Li3Sb (Fm-3m): calculated and measured properties

Density: measured: 3.29 g/cm³ (β); 3.34 g/cm³ (β, BiF3 type, X-ray density) | calculated: r2SCAN+rVV10 3.41 g/cm³; HSE06 3.42 g/cm³; r²SCAN 3.38 g/cm³; PBEsol 3.461 g/cm³; HSEsol 3.48 g/cm³; PBE 3.369 g/cm³
Lattice constant a: measured: 6.56 Å (β, cubic); 6.572 Å (powder); 6.559 Å (β, cubic); 6.57 Å (β, cF16) | calculated: HSE06 6.513 Å; r²SCAN 6.532 Å; PBEsol 6.492 Å; PBE 6.551 Å
Band gap: measured: 1.25 eV (β) | calculated: LDA 0.74 eV; TASK 1.94 eV; PBE0 1.77 eV; PBE0-1/3 2.15 eV; optPBE-vdW 0.82 eV; PBE 0.71 eV; WC 0.74 eV; GW (G₀W₀@LDA) 1.36 eV; mBJ 1.22 eV; HLE16 1.14 eV; r²SCAN 1.10 eV; PBE+SOC 0.48 eV; ωB97X 4.73 eV; HSE06 1.20 eV